rhombohedral NaNbO3 (R3c): theory against experiment

Lattice constant c
- measured: 13.73 Å (84 K, diffraction)
- measured: 13.685 Å (12 K, neutron powder diffraction)
- calculated, r2SCAN: 13.76 Å
- calculated, PBEsol: 13.7 Å
- calculated, LDA: 13.58 Å
- calculated, PBE: 13.9 Å

Lattice constant a
- measured: 5.481 Å (12 K, neutron powder diffraction)
- measured: 5.486 Å (84 K, diffraction)
- calculated, PBE: 5.544 Å
- calculated, r2SCAN: 5.487 Å
- calculated, LDA: 5.422 Å
- calculated, PBEsol: 5.489 Å

Volume
- measured: 11.93 Å³/atom (84 K, diffraction)
- calculated, r2SCAN: 11.97 Å³/atom
- calculated, PET-MAD-S 1.6 (machine-learned potential): 11.93 Å³/atom
- calculated, HSEsol: 11.67 Å³/atom
- calculated, WC: 11.93 Å³/atom
- calculated, vdW-DF-cx: 12.1 Å³/atom
- calculated, PBE: 12.34 Å³/atom
- calculated, SevenNet-l3i5+D3(BJ) (machine-learned potential): 12.24 Å³/atom
- calculated, MACE-MPA-0+D3(BJ) (machine-learned potential): 12.26 Å³/atom
- calculated, LDA: 11.52 Å³/atom
- calculated, HSE06: 11.95 Å³/atom
- calculated, BLYP: 12.76 Å³/atom
- calculated, PBEsol: 11.92 Å³/atom
- calculated, SevenNet-l3i5 (machine-learned potential): 12.59 Å³/atom
- calculated, SevenNet-0+D3(BJ) (machine-learned potential): 12.24 Å³/atom